Relaxed structures from a DFT study of Sb on Ba's site in BaTiO3 (R3m)

They can include metastable forms and reference structures, such as a clean host or a free molecule. Learned potentials proposed many of the starting structures, and made any amorphous part.

A periodic cell (Ba25O78SbTi26, charge +3), relaxed in r2SCAN:
130
Lattice="-2.8399 11.4772 -4.6628 -8.5196 -1.6396 -9.3255 -5.6797 6.5584 9.3255" pbc="T T T"
O -9.955 4.107 -11.56
O -9.876 8.887 -11.512
Ti -11.474 9.665 -10.504
O -12.636 10.687 -9.448
Ba -8.514 8.224 -9.261
O -9.886 10.717 -9.298
O -8.528 3.34 -9.179
O -9.975 5.779 -9.195
O -11.361 8.197 -9.225
O -7.064 10.66 -9.243
O -14.177 13.123 -9.205
Ti -11.354 6.527 -8.184
Ti -8.628 11.54 -8.183
Ti -8.519 1.935 -8.061
O -8.532 -0.494 -7.539
Ba -11.352 9.876 -6.989
O -9.924 2.409 -6.899
O -7.15 2.382 -6.913
O -11.336 4.897 -6.865
O -5.705 4.873 -6.88
Ba -8.497 5.021 -6.914
O -9.925 7.42 -6.857
O -7.119 7.414 -6.861
O -8.519 9.826 -6.894
Ba -5.693 9.872 -6.924
O -12.731 12.292 -6.911
O -9.889 12.286 -6.93
O -12.822 7.388 -6.843
Ti -8.501 8.25 -5.879
Ti -11.402 3.327 -5.797
Ti -5.562 3.358 -5.779
Ti -11.45 13.197 -5.807
Ba -8.532 1.676 -4.557
O -9.914 4.118 -4.551
O -7.132 4.117 -4.552
O -4.284 4.102 -4.584
Ba -11.33 6.609 -4.627
Ba -5.686 6.586 -4.622
O -4.264 9.009 -4.586
O -12.778 9.056 -4.586
Ba -14.186 11.53 -4.622
Ba -8.525 11.507 -4.629
O -15.602 13.917 -4.577
O -12.735 13.924 -4.616
O -5.666 1.633 -4.545
O -8.521 6.544 -4.516
O -9.957 9.061 -4.537
O -7.065 9.07 -4.544
O -11.339 11.457 -4.545
O -5.632 11.483 -4.456
O -9.886 13.963 -4.546
Ti -8.507 4.932 -3.551
Ti -2.767 4.999 -3.494
Ti -11.297 9.897 -3.539
Ti -5.652 9.902 -3.532
Ti -14.37 14.848 -3.484
Ba -14.184 8.368 -2.374
Ba -5.708 3.307 -2.281
Ba -8.478 8.228 -2.296
Ba -2.855 8.17 -2.297
Ba -5.691 13.13 -2.265
Ba -11.363 13.16 -2.292
O -4.16 0.822 -2.217
O -2.81 3.223 -2.239
Ba -11.377 3.321 -2.222
O -8.512 3.252 -2.222
O -10.024 5.738 -2.212
O -7.108 5.737 -2.188
O -4.295 5.729 -2.206
O -11.39 8.146 -2.234
O -5.694 8.127 -2.203
O -4.298 10.499 -2.164
O -12.805 10.692 -2.2
O -9.932 10.669 -2.218
O -7.126 10.672 -2.201
O -14.184 13.08 -2.23
O -8.503 13.089 -2.21
O -12.727 15.591 -2.203
O -12.944 5.646 -1.811
Ti -5.701 6.558 -1.22
Ti -8.498 11.502 -1.212
Ti -14.126 11.578 -1.186
Ti -2.996 1.741 -1.127
Ti -11.2 6.659 -1.125
Sb -14.203 5.912 -0.232
O -1.316 2.474 0.016
Ba -2.87 4.958 0.039
O -12.891 7.396 0.028
O -4.203 2.473 0.095
Ba -8.537 4.942 0.077
O -5.667 4.901 0.15
O -9.988 7.396 0.096
O -7.146 7.404 0.142
O -8.526 9.821 0.142
Ba -5.704 9.841 0.064
Ba -11.317 9.896 0.057
O -12.779 12.335 0.098
O -9.965 12.327 0.123
O -7.047 12.323 0.105
O -11.341 14.747 0.132
Ba -8.543 14.769 0.055
O -11.376 4.923 0.195
O -4.23 7.404 0.152
Ti -11.311 13.171 1.143
Ti -5.792 3.363 1.211
Ti -8.431 8.273 1.211
Ti -5.79 13.232 1.215
O -7.05 4.101 2.433
Ba -11.385 6.578 2.39
Ba -5.698 6.587 2.396
Ba -8.509 11.531 2.385
O -5.641 11.452 2.406
O -9.924 13.939 2.447
O -7.044 13.919 2.394
O -8.503 16.308 2.407
O -4.202 4.142 2.495
O -8.521 6.542 2.456
O -9.977 9.031 2.457
O -7.113 9.023 2.451
Ti -8.649 4.985 3.519
Ti -5.609 9.93 3.477
Ti -8.602 14.902 3.552
Ba -8.519 8.233 4.716
O -4.23 5.792 4.832
O -7.129 10.697 4.759
O -8.524 13.083 4.787
O -7.061 5.812 4.867
O -5.662 8.172 4.937
Ti -5.675 6.536 5.822
O -6.92 7.275 7.5

A periodic cell (Ba11O36SbTi12, charge +3), relaxed in r2SCAN with forces of up to 0.19 eV/Å left:
60
Lattice="-5.6797 6.5584 -4.6628 2.8399 8.198 4.6628 5.6797 6.5584 -4.6628" pbc="T T T"
Ba -0.063 9.915 -7.01
O 2.883 9.827 -6.888
O 1.443 12.308 -6.924
O -1.396 12.405 -6.876
O 1.437 17.322 -6.881
O 0.092 14.814 -6.815
Ti 0.052 13.139 -6.006
Ba -2.811 11.507 -4.664
Ba 2.85 11.498 -4.655
O -2.768 6.583 -4.577
O 4.747 8.418 -4.634
O -1.31 9.04 -4.58
O 1.508 9.026 -4.584
O 0.034 11.449 -4.577
O 1.467 13.962 -4.573
O 4.249 13.984 -4.585
O 2.79 16.523 -4.614
O -4.038 9.131 -4.498
O -1.429 13.994 -4.507
Ti -0.02 9.898 -3.579
Ti 5.9 9.756 -3.518
Ti 2.763 14.666 -3.496
Ti 2.73 4.878 -3.402
O 2.872 3.352 -2.351
Ba 2.899 8.195 -2.364
Ba 5.565 13.004 -2.419
Ba -0.018 3.284 -2.305
O 1.44 5.772 -2.322
Ba -2.807 8.182 -2.289
O 4.171 10.636 -2.271
O -1.46 10.741 -2.275
Ba -0.026 13.136 -2.302
O 2.823 13.152 -2.286
O 1.324 15.604 -2.272
O 4.193 15.654 -2.28
O -1.36 5.781 -2.223
O 0.03 8.182 -2.233
O 1.428 10.685 -2.235
Ti 5.442 16.461 -1.268
Ti -0.043 6.627 -1.248
Ti 2.809 11.422 -1.235
Ti -2.791 11.397 -1.13
Ti -0.045 16.267 -1.084
Sb 7.775 14.684 -0.625
O 5.82 14.777 -0.075
Ba 0.001 9.843 0.007
Ba 5.663 9.838 0.037
O 4.369 12.338 0.044
Ba 2.822 14.732 0.01
O -0.046 4.722 0.088
O 1.466 7.342 0.07
O 2.829 9.851 0.091
O -1.328 12.294 0.069
O 1.422 12.342 0.098
O 7.326 12.781 0.071
Ti 2.827 8.2 1.002
Ti -0.039 13.115 1.075
O 1.342 8.941 2.4
O 2.793 6.826 2.614
O 4.105 9.064 2.68

A periodic cell (Ba25O78SbTi26, charge +3), relaxed in r2SCAN with forces of up to 0.12 eV/Å left:
130
Lattice="-2.8399 11.4772 -4.6628 -8.5196 -1.6396 -9.3255 -5.6797 6.5584 9.3255" pbc="T T T"
O -9.922 4.113 -11.572
O -9.904 9.005 -11.575
Ti -11.327 9.851 -10.634
Ba -8.53 8.196 -9.32
O -8.571 3.095 -9.236
O -9.937 5.727 -9.232
O -11.329 8.152 -9.222
O -12.788 10.699 -9.213
O -9.886 10.654 -9.232
O -14.203 13.101 -9.236
Ti -11.345 6.548 -8.264
Ti -8.348 1.547 -8.198
Ti -8.629 11.53 -8.191
Ba -8.531 4.869 -7.01
Ba -5.799 9.77 -7.042
Ba -11.363 9.851 -7
O -9.998 2.414 -6.944
O -7.082 2.478 -6.89
O -11.361 4.873 -6.904
O -5.651 4.889 -6.908
O -7.117 7.337 -6.938
O -9.92 7.371 -6.888
O -8.522 9.777 -6.889
O -12.764 12.324 -6.897
O -9.931 12.282 -6.948
O -8.451 0.015 -6.829
Ti -11.341 3.238 -5.941
Ti -5.662 3.278 -5.915
Ti -8.582 8.18 -5.897
Ti -11.446 13.173 -5.864
Ba -5.716 6.526 -4.655
Ba -11.35 6.553 -4.665
Ba -14.184 11.489 -4.658
O -5.474 11.48 -4.736
O -5.669 1.618 -4.576
Ba -8.528 1.657 -4.644
O -9.905 4.106 -4.595
O -7.124 4.134 -4.566
O -4.221 4.129 -4.56
O -8.521 6.541 -4.565
O -12.756 9.018 -4.585
O -9.93 9.006 -4.563
O -6.938 9.045 -4.608
O -3.907 9.564 -4.568
O -11.341 11.416 -4.563
Ba -8.562 11.463 -4.638
O -15.48 13.935 -4.608
O -12.707 13.923 -4.592
O -9.845 13.935 -4.588
Ti -8.552 4.912 -3.599
Ti -2.828 4.908 -3.556
Ti -11.384 9.834 -3.574
Ti -14.259 14.825 -3.572
Ti -5.741 9.829 -3.416
O -7.03 10.674 -2.351
O -4.285 0.843 -2.256
Ba -11.393 3.314 -2.295
Ba -5.739 3.302 -2.326
Ba -14.191 8.189 -2.312
Ba -8.529 8.191 -2.324
O -5.582 8.234 -2.349
Ba -2.807 8.248 -2.332
Ba -11.385 13.121 -2.324
O -8.493 13.082 -2.256
Ba -5.636 13.102 -2.343
O -8.514 3.262 -2.242
O -2.801 3.264 -2.239
O -10.065 5.72 -2.249
O -7.07 5.798 -2.224
O -4.278 5.76 -2.246
O -11.426 8.078 -2.236
O -12.786 10.637 -2.246
O -9.885 10.653 -2.229
O -4.233 10.731 -2.175
O -14.176 13.053 -2.224
O -12.717 15.56 -2.225
O -13.121 5.635 -1.682
Ti -14.208 11.476 -1.271
Ti -3.047 1.689 -1.227
Ti -5.65 6.499 -1.221
Ti -8.597 11.547 -1.17
Ti -11.294 6.593 -1.074
O -1 1.924 0
Ba -8.506 4.923 0.013
Ba -2.829 4.939 0.013
O -9.892 7.371 0.044
Ba -11.336 9.856 0.001
Ba -5.647 9.859 0.011
Ba -8.524 14.742 0.017
O -12.735 17.197 0.049
O -4.144 2.435 0.067
O -11.242 4.898 0.144
O -5.645 4.909 0.055
O -7.086 7.422 0.077
O -4.221 7.388 0.071
O -8.482 9.804 0.078
O -12.737 12.264 0.098
O -9.894 12.29 0.064
O -7.06 12.303 0.071
O -11.338 14.676 0.091
O -12.596 7.467 0.214
Ti -8.438 8.233 1.101
Ti -11.442 13.121 1.126
Ti -5.65 13.13 1.055
Ti -5.777 3.324 1.187
Ba -5.661 6.564 2.308
Ba -8.509 11.487 2.338
O -7.056 4.062 2.355
O -4.245 4.104 2.424
Ba -11.32 6.547 2.385
O -8.497 6.513 2.397
O -9.961 9.03 2.418
O -7.094 9.018 2.421
O -4.297 9.036 2.422
O -5.692 11.455 2.434
O -7.161 14.023 2.41
O -9.921 14.03 2.501
O -8.623 16.551 2.513
Ti -5.646 9.859 3.412
Ti -8.613 4.969 3.46
Ti -8.489 14.705 3.488
O -7.058 5.711 4.679
Ba -8.533 8.209 4.653
O -4.27 5.766 4.818
O -5.668 8.181 4.793
O -7.139 10.714 4.758
O -8.555 13.201 4.759
Ti -5.732 6.521 5.641
O -7.179 7.278 7.022
Sb -6.281 6.533 8.625

A periodic cell (Ba11O36SbTi12, charge +1), relaxed in r2SCAN with forces of up to 0.33 eV/Å left:
60
Lattice="-5.6797 6.5584 -4.6628 2.8399 8.198 4.6628 5.6797 6.5584 -4.6628" pbc="T T T"
Ba -0.007 9.893 -6.99
O -2.864 9.791 -6.891
O 2.85 9.784 -6.902
O -1.428 12.303 -6.873
O 1.414 12.302 -6.885
O -0.004 14.78 -6.877
O 1.461 17.278 -6.897
Ti -0.005 13.13 -6.015
Ti -2.76 8.265 -5.825
Ti 2.732 8.264 -5.83
Ba 2.838 11.494 -4.667
O -2.846 6.544 -4.573
O 2.84 6.539 -4.57
Ba -0.01 6.564 -4.645
O -1.423 9.033 -4.581
O 1.415 9.024 -4.59
O 4.278 9.047 -4.578
O -0.002 11.432 -4.55
O 1.443 13.982 -4.573
O 4.218 13.992 -4.569
O 2.834 16.446 -4.597
Ti 5.673 9.794 -3.603
Ti -0.022 9.891 -3.512
Ti 2.822 14.688 -3.549
Ba 2.857 8.193 -2.367
Ba -0.009 3.338 -2.338
Ba -2.863 8.181 -2.333
O -1.445 10.704 -2.262
Ba 0.001 13.131 -2.34
O 2.824 13.143 -2.27
Ba 5.655 13.109 -2.326
O -1.402 5.77 -2.241
O 1.389 5.78 -2.24
O -0.005 8.204 -2.236
O 1.431 10.681 -2.25
O 4.203 10.701 -2.228
O 1.357 15.616 -2.246
O 4.299 15.605 -2.243
O -2.844 13.267 -2.098
O -1.527 15.548 -2.073
Ti -0.015 6.551 -1.267
Ti 2.834 11.486 -1.224
Ti -2.866 11.384 -1.134
Ba 2.822 4.935 0.009
Ba -0.014 9.858 0.025
Ba 5.669 9.852 0.013
O 1.398 2.499 0.095
O -0.01 4.914 0.095
O 1.43 7.414 0.105
O 4.231 7.415 0.101
O 2.827 9.853 0.097
O -1.404 12.322 0.075
O 1.381 12.335 0.07
O 4.282 12.335 0.085
O 7.077 12.319 0.081
Ti 2.832 8.206 0.982
Ti -0.057 13.16 1.057
Ti 5.711 13.164 1.066
O 1.511 8.981 2.579
Sb 2.819 8.218 3.957

A periodic cell (Ba25O78SbTi26, charge +1), relaxed in r2SCAN:
130
Lattice="-2.8399 11.4772 -4.6628 -8.5196 -1.6396 -9.3255 -5.6797 6.5584 9.3255" pbc="T T T"
O -9.927 4.116 -11.558
O -9.936 9.017 -11.532
Ti -11.361 9.836 -10.662
Ba -8.53 8.196 -9.313
O -8.521 3.241 -9.218
O -9.963 5.747 -9.215
O -11.361 8.161 -9.214
O -12.817 10.677 -9.22
O -9.906 10.682 -9.221
O -7.116 10.671 -9.224
O -14.206 13.094 -9.215
Ti -8.521 1.587 -8.255
Ti -11.351 6.567 -8.241
Ti -8.54 11.471 -8.245
Ba -8.521 4.91 -6.989
Ba -11.353 9.842 -7.001
Ba -5.707 9.827 -6.978
O -8.521 0.001 -6.869
O -9.968 2.47 -6.884
O -7.063 2.477 -6.882
O -11.366 4.887 -6.875
O -5.671 4.901 -6.881
O -12.817 7.399 -6.88
O -9.919 7.394 -6.879
O -7.125 7.394 -6.887
O -8.519 9.818 -6.889
O -12.754 12.312 -6.887
O -9.953 12.317 -6.881
Ti -11.338 3.262 -5.914
Ti -5.689 3.27 -5.909
Ti -8.512 8.204 -5.896
Ti -11.368 13.121 -5.899
Ba -8.518 1.635 -4.652
Ba -11.331 6.57 -4.654
O -9.913 4.112 -4.554
O -7.122 4.115 -4.555
O -8.52 6.534 -4.551
Ba -5.698 6.56 -4.648
O -12.765 9.032 -4.566
O -9.968 9.032 -4.551
O -7.07 9.042 -4.557
O -4.287 9.032 -4.556
O -11.36 11.449 -4.557
Ba -14.183 11.488 -4.643
Ba -8.531 11.466 -4.645
O -5.688 11.464 -4.563
O -15.597 13.948 -4.558
O -12.805 13.956 -4.555
O -5.672 1.623 -4.547
O -4.221 4.129 -4.542
O -9.902 13.951 -4.546
Ti -8.511 4.915 -3.578
Ti -11.361 9.848 -3.575
Ti -5.63 9.872 -3.593
Ti -14.252 14.784 -3.59
Ti -2.835 4.89 -3.544
Ba -11.334 3.267 -2.316
Ba -5.698 3.286 -2.317
Ba -14.193 8.232 -2.311
Ba -8.493 8.214 -2.329
Ba -2.837 8.225 -2.316
Ba -11.378 13.116 -2.322
Ba -5.661 13.105 -2.321
O -4.184 0.842 -2.223
O -2.815 3.242 -2.239
O -8.518 3.256 -2.222
O -4.276 5.746 -2.226
O -10.005 5.752 -2.227
O -7.083 5.753 -2.218
O -11.384 8.138 -2.229
O -5.675 8.16 -2.221
O -12.803 10.665 -2.228
O -9.926 10.663 -2.221
O -7.135 10.68 -2.215
O -4.265 10.658 -2.21
O -14.205 13.079 -2.218
O -8.52 13.093 -2.223
O -12.749 15.597 -2.223
O -12.882 5.684 -2.059
Ti -5.666 6.569 -1.251
Ti -14.205 11.48 -1.239
Ti -8.518 11.479 -1.245
Ti -2.935 1.692 -1.135
Ti -11.265 6.615 -1.146
Ba -8.515 4.912 0.013
Ba -2.832 4.939 0.024
Ba -5.669 9.843 0.002
Ba -11.368 9.854 0.017
Ba -8.52 14.733 0.02
O -4.249 2.457 0.084
O -1.403 2.48 0.1
O -11.353 4.896 0.103
O -5.672 4.872 0.116
O -12.798 7.395 0.102
O -9.947 7.375 0.087
O -7.137 7.391 0.117
O -4.243 7.388 0.109
O -8.528 9.796 0.118
O -12.757 12.313 0.108
O -9.969 12.316 0.115
O -7.088 12.311 0.116
O -11.36 14.734 0.103
Ti -5.721 3.304 1.136
Ti -8.482 8.22 1.127
Ti -11.37 13.114 1.087
Ti -5.669 13.113 1.074
Ba -11.385 6.549 2.339
Ba -5.67 6.559 2.313
Ba -8.528 11.472 2.341
O -7.106 4.107 2.43
O -4.239 4.103 2.441
O -8.52 6.528 2.44
O -9.958 9.022 2.442
O -7.091 9.025 2.433
O -5.694 11.459 2.442
O -9.901 13.997 2.439
O -7.148 13.996 2.443
O -8.523 16.521 2.608
Ti -8.556 4.912 3.42
Ti -5.666 9.864 3.417
Ti -8.521 14.661 3.517
Ba -8.547 8.203 4.679
O -7.079 5.753 4.788
O -4.283 5.755 4.792
O -5.687 8.187 4.785
O -7.131 10.685 4.77
O -8.522 13.13 4.751
Ti -5.68 6.565 5.663
O -6.997 7.328 7.268
Sb -5.679 6.568 8.659

A periodic cell (Ba25O78SbTi26, charge +2, atomic moments summing to 0.8 μB), relaxed in r2SCAN with forces of up to 0.11 eV/Å left:
130
Lattice="-2.8399 11.4772 -4.6628 -8.5196 -1.6396 -9.3255 -5.6797 6.5584 9.3255" pbc="T T T"
O -9.928 4.112 -11.559
O -9.904 9.003 -11.532
Ti -11.328 9.819 -10.655
Ba -8.516 8.184 -9.306
O -8.536 3.179 -9.219
O -9.954 5.73 -9.208
O -11.343 8.151 -9.214
O -12.811 10.681 -9.222
O -9.9 10.668 -9.223
O -7.107 10.669 -9.223
O -14.2 13.098 -9.226
Ti -8.375 1.621 -8.194
Ti -11.349 6.56 -8.239
Ti -8.556 11.471 -8.24
Ba -8.515 4.905 -6.99
Ba -11.36 9.842 -6.997
Ba -5.741 9.797 -6.995
O -8.487 -0.019 -6.87
O -9.985 2.43 -6.929
O -7.089 2.466 -6.888
O -11.369 4.875 -6.867
O -5.673 4.884 -6.883
O -12.82 7.403 -6.894
O -9.929 7.381 -6.876
O -7.138 7.386 -6.886
O -8.532 9.81 -6.886
O -12.77 12.319 -6.893
O -9.97 12.316 -6.896
Ti -11.331 3.241 -5.917
Ti -5.654 3.278 -5.898
Ti -8.54 8.184 -5.902
Ti -11.397 13.126 -5.902
Ba -5.714 6.527 -4.662
Ba -11.348 6.562 -4.651
O -5.311 11.391 -4.689
Ba -14.19 11.494 -4.655
Ba -8.514 1.633 -4.645
O -5.672 1.616 -4.555
O -9.919 4.099 -4.57
O -7.14 4.112 -4.551
O -4.241 4.112 -4.558
O -12.759 9.035 -4.576
O -9.96 9.024 -4.553
O -7.034 9.083 -4.556
O -11.348 11.446 -4.562
Ba -8.546 11.463 -4.648
O -12.783 13.943 -4.561
O -9.864 13.954 -4.556
O -8.528 6.536 -4.549
O -4.28 8.898 -4.483
O -15.581 13.919 -4.542
Ti -8.544 4.899 -3.581
Ti -2.833 4.92 -3.572
Ti -11.362 9.842 -3.58
Ti -14.264 14.794 -3.596
Ti -5.602 9.726 -3.528
Ba -11.395 3.298 -2.277
Ba -5.733 3.295 -2.321
Ba -8.512 8.2 -2.332
Ba -2.811 8.202 -2.3
Ba -14.189 8.267 -2.338
O -7.093 10.715 -2.27
Ba -11.375 13.114 -2.331
Ba -5.621 13.086 -2.342
O -4.235 0.834 -2.211
O -8.535 3.267 -2.225
O -2.841 3.273 -2.226
O -10.059 5.741 -2.235
O -7.085 5.766 -2.209
O -4.292 5.763 -2.239
O -11.398 8.132 -2.227
O -5.687 8.191 -2.223
O -4.226 10.644 -2.206
O -12.796 10.665 -2.234
O -9.898 10.67 -2.232
O -14.19 13.068 -2.206
O -8.503 13.103 -2.235
O -12.722 15.59 -2.212
O -13.02 5.761 -1.921
Ti -8.483 11.487 -1.267
Ti -2.996 1.735 -1.212
Ti -5.668 6.535 -1.235
Ti -14.194 11.492 -1.247
Ti -11.303 6.611 -1.124
O -1.149 2.187 -0.027
Ba -8.527 4.914 0.009
Ba -2.829 4.944 0.026
Ba -5.66 9.844 0.007
Ba -11.324 9.869 -0.004
Ba -8.516 14.736 0.02
O -4.161 2.415 0.099
O -11.319 4.895 0.12
O -5.646 4.875 0.097
O -9.912 7.375 0.073
O -7.114 7.386 0.118
O -4.231 7.379 0.103
O -8.5 9.796 0.093
O -12.751 12.289 0.109
O -9.959 12.319 0.109
O -7.078 12.316 0.097
O -11.352 14.72 0.094
O -12.676 7.45 0.175
Ti -8.464 8.216 1.1
Ti -11.357 13.112 1.081
Ti -5.661 13.121 1.065
Ti -5.749 3.323 1.173
Ba -5.665 6.566 2.326
Ba -8.518 11.489 2.326
O -7.083 4.096 2.401
O -4.239 4.106 2.446
Ba -11.339 6.538 2.357
O -8.505 6.52 2.445
O -9.967 9.027 2.432
O -7.095 9.03 2.429
O -5.703 11.466 2.438
O -9.915 14.003 2.443
O -7.182 14.046 2.438
O -8.664 16.593 2.738
Ti -8.558 4.924 3.438
Ti -5.669 9.862 3.409
Ti -8.548 14.703 3.526
Ba -8.536 8.206 4.664
O -8.517 13.102 4.74
O -7.067 5.731 4.771
O -5.671 8.181 4.766
O -7.14 10.676 4.769
O -4.288 5.752 4.86
Ti -5.711 6.578 5.68
O -7.106 7.385 7.071
Sb -6.091 6.797 8.689

A periodic cell (Ba11O36SbTi12, charge +2, atomic moments summing to 0.8 μB), relaxed in r2SCAN with forces of up to 0.13 eV/Å left:
60
Lattice="-5.6797 6.5584 -4.6628 2.8399 8.198 4.6628 5.6797 6.5584 -4.6628" pbc="T T T"
Ba 0.008 9.886 -7.004
O -1.423 12.294 -6.874
O 1.425 12.291 -6.886
O 0.005 14.76 -6.908
O 1.441 17.217 -6.872
Ti 0.007 13.125 -6.025
Ti -2.743 8.229 -5.805
Ba -2.84 11.458 -4.662
Ba 2.856 11.469 -4.674
O -1.412 9.025 -4.611
O 1.403 9.025 -4.601
O 4.257 9.048 -4.582
O -4.252 9.062 -4.587
O 0.006 11.425 -4.552
O 1.472 13.997 -4.583
O 4.224 13.979 -4.589
Ba -0.001 16.391 -4.643
O 2.851 16.49 -4.563
O -2.738 6.585 -4.515
O 2.738 6.579 -4.499
Ti -2.783 5.023 -3.563
Ti 2.793 5.016 -3.554
Ti 5.685 9.737 -3.628
Ti 0.047 9.866 -3.558
Ti 2.837 14.682 -3.536
Ba 0.049 13.093 -2.367
Ba 5.634 13.062 -2.36
Ba 0.004 3.244 -2.296
O -1.408 5.711 -2.253
O -0.002 8.135 -2.251
Ba -2.846 8.167 -2.328
Ba 2.862 8.2 -2.348
O -2.845 13.108 -2.277
O 2.831 13.094 -2.272
O 1.373 15.578 -2.254
O -0.003 17.935 -2.286
O 5.69 17.918 -2.287
O 1.404 5.716 -2.234
O 1.428 10.637 -2.244
O -1.433 10.65 -2.237
O 4.192 10.666 -2.198
O 4.317 15.564 -2.247
O -1.528 15.36 -1.957
Ti 0.004 6.541 -1.245
Ti -2.842 11.291 -1.219
Ti 2.851 11.461 -1.232
Ti 5.626 16.405 -1.174
Sb -2.832 14.288 -0.661
Ba 0.003 9.828 0.013
O -1.525 12.646 -0.047
O 7.195 12.633 -0.037
Ba 2.848 14.758 -0.003
O -0.007 4.888 0.095
O 1.43 7.403 0.076
O 4.25 7.428 0.082
O 1.341 12.315 0.074
O 4.308 12.315 0.08
O 2.826 9.83 0.169
Ti 2.849 8.16 1
O 1.505 8.8 2.711

A periodic cell (Ba11O36SbTi12, charge +3), relaxed in HSE06:
60
Lattice="-5.6797 6.5584 -4.6628 2.8399 8.198 4.6628 5.6797 6.5584 -4.6628" pbc="T T T"
Ba -0.005 9.89 -7.027
O -1.427 12.282 -6.871
O 1.41 12.278 -6.87
O -0.005 14.729 -6.915
O 1.44 17.179 -6.84
Ti -0.017 13.119 -6.076
Ti -2.727 8.232 -5.808
Ti 2.729 8.215 -5.826
Ba 2.857 11.447 -4.686
O -1.401 9.031 -4.614
O 1.393 9.028 -4.614
O 4.258 9.044 -4.572
O -4.254 9.053 -4.573
O 1.493 14.013 -4.565
O 4.217 13.973 -4.584
O 2.858 16.518 -4.555
O -2.678 6.599 -4.451
O -0.003 11.396 -4.531
O 2.671 6.605 -4.449
Ti 5.683 9.715 -3.674
Ti -2.755 5.073 -3.568
Ti 0.013 9.862 -3.61
Ti 2.713 5.092 -3.543
Ti 2.829 14.646 -3.55
Ba 2.853 8.221 -2.367
O -2.835 13.016 -2.398
Ba 5.6 13.024 -2.384
Ba 0.07 13.073 -2.394
Ba -0.007 3.237 -2.298
Ba -2.868 8.144 -2.327
O 2.826 13.086 -2.281
O -0.023 17.864 -2.262
O 5.696 17.859 -2.269
O -1.409 5.69 -2.224
O 1.395 5.69 -2.226
O -0.01 8.079 -2.246
O -1.428 10.599 -2.225
O 1.436 10.635 -2.219
O 4.166 10.665 -2.16
O 4.346 15.542 -2.227
O 1.344 15.557 -2.23
O -1.551 15.268 -1.824
Ti -0.03 6.551 -1.27
Ti -2.838 11.215 -1.267
Ti 2.827 11.44 -1.267
Sb -2.848 14.141 -0.824
O -1.561 12.791 -0.086
O 7.242 12.79 -0.083
Ba 2.81 4.88 -0.029
Ba 0.002 9.806 0.007
Ba 5.668 9.825 0.012
Ba 2.832 14.747 -0.034
O -0.009 4.855 0.122
O 1.425 7.409 0.054
O 4.253 7.439 0.058
O 1.293 12.321 0.088
O 4.345 12.333 0.1
O 2.815 9.813 0.205
Ti 2.838 8.122 0.92
O 1.537 8.701 2.826

A periodic cell (Ba11O36SbTi12, charge +2, net moment 1 μB), relaxed in HSE06 with forces of up to 0.12 eV/Å left:
60
Lattice="-5.6797 6.5584 -4.6628 2.8399 8.198 4.6628 5.6797 6.5584 -4.6628" pbc="T T T"
Ba -0.029 9.866 -6.992
O 2.823 9.794 -6.882
O 1.431 12.293 -6.887
O 0.023 14.755 -6.856
O 1.451 17.29 -6.873
O -1.38 12.297 -6.841
Ti 0.043 13.114 -6.048
Ti -2.812 8.237 -5.823
O 4.557 8.747 -4.702
Ba 2.855 11.48 -4.694
O -2.805 6.545 -4.566
O -1.37 9.023 -4.594
O 1.503 8.96 -4.576
O 0.031 11.389 -4.551
O 1.457 13.95 -4.563
O 2.841 16.399 -4.611
O -4.136 9.123 -4.46
O 4.204 13.968 -4.548
O 1.4 18.716 -4.492
Ti 5.818 9.801 -3.602
Ti 2.821 14.668 -3.608
Ti -0.075 9.911 -3.536
Ba 2.897 8.165 -2.408
Ba 5.613 13.064 -2.373
O 1.419 5.815 -2.307
Ba -2.822 8.163 -2.326
O -1.465 10.725 -2.291
O 1.415 10.672 -2.255
O 4.152 10.672 -2.269
O 2.798 13.113 -2.263
Ba -0.066 13.151 -2.316
O 2.779 3.263 -2.222
O -1.358 5.779 -2.219
O -0.002 8.19 -2.231
O 1.241 15.624 -2.243
O 4.239 15.6 -2.22
Ti 0.029 6.582 -1.342
Ti 2.779 11.457 -1.32
Ti 5.486 16.488 -1.251
Ti -2.892 11.387 -1.107
Ba 2.846 4.957 -0.019
Ba 5.649 9.806 -0.019
Ba -0.026 9.857 -0.013
O 6.072 14.643 -0.04
Ba 2.796 14.734 -0.014
O 0.002 4.804 0.091
O 1.439 7.376 0.082
O 2.832 9.832 0.067
O -1.381 12.276 0.089
O 1.368 12.33 0.086
O 4.355 12.379 0.083
O 4.199 7.417 0.202
Ti 2.774 8.232 0.962
Ti -0.079 13.163 1.004
Ti 5.738 13.005 1.087
Ba 2.81 11.557 2.267
O 1.395 9.022 2.387
O 2.683 6.761 2.73
O 4.01 9.078 2.743
Sb 2.412 8.427 3.979

A periodic cell (Ba11O36SbTi12, charge +1), relaxed in HSE06 with forces of up to 0.18 eV/Å left:
60
Lattice="-5.6797 6.5584 -4.6628 2.8399 8.198 4.6628 5.6797 6.5584 -4.6628" pbc="T T T"
O 1.429 17.159 -6.975
O -2.845 9.76 -6.893
O 2.874 9.769 -6.921
O 1.44 12.234 -6.917
O -1.406 12.26 -6.87
O 0.006 14.668 -6.858
Ti -0.031 13.103 -6.007
Ti -2.739 8.27 -5.877
Ti 2.714 8.285 -5.865
Ba 2.838 11.477 -4.651
Ba -0.001 16.382 -4.676
O 2.821 6.466 -4.563
O -4.37 8.82 -4.631
O 4.402 8.835 -4.634
O -1.444 8.998 -4.6
O 1.484 8.986 -4.635
O 0.008 11.383 -4.561
O -1.442 13.938 -4.551
O 1.47 13.905 -4.567
O 4.239 13.93 -4.581
O 2.841 16.318 -4.571
O 1.412 18.78 -4.627
O -2.795 6.444 -4.545
Ti 2.838 14.731 -3.658
Ti -0.076 9.942 -3.475
Ti 5.678 9.994 -3.421
Ba -0.004 3.37 -2.386
Ba 2.852 8.196 -2.373
O 0.012 8.138 -2.254
Ba -2.867 8.203 -2.345
O -1.377 10.606 -2.298
O 1.45 10.64 -2.268
O 4.298 10.592 -2.334
O -2.836 12.98 -2.256
Ba -0.029 13.157 -2.33
Ba 5.682 13.169 -2.327
O 4.331 15.573 -2.253
Ba 2.829 18.044 -2.34
O -1.377 5.74 -2.248
O 1.393 5.751 -2.236
O 2.86 13.043 -2.232
O 1.351 15.571 -2.243
O -1.517 15.531 -2.094
Ti -0.016 6.57 -1.309
Ti 2.718 11.552 -1.189
Ti -2.862 11.614 -1.14
Sb -0.003 0.647 -0.42
Ba 2.822 4.939 0.003
Ba -0.014 9.828 0.003
O -1.389 12.227 0.049
O 1.459 12.25 0.012
Ba 2.835 14.768 -0.013
O 0.016 4.842 0.088
O 1.446 7.409 0.121
O 2.865 9.785 0.093
O 4.325 12.293 0.081
Ti 2.838 8.212 1.022
Ti 5.705 13.152 1.029
Ti -0.145 13.187 1.102
O 1.563 8.977 2.563
